Computed values

BiScO3 in R3c by DFT (PBEsol) -> atomic volume 13.5 A^3/atom; vs measured: BiScO3 (C2): volume = 13.73 Å³/atom (diffraction)
Ga2TeSe, two-dimensional crystal, bilayer, one layer rotated by 180°, Te at the hollow site by r2SCAN+D3(BJ) (remark: doubtful) -> electron affinity 4.35 eV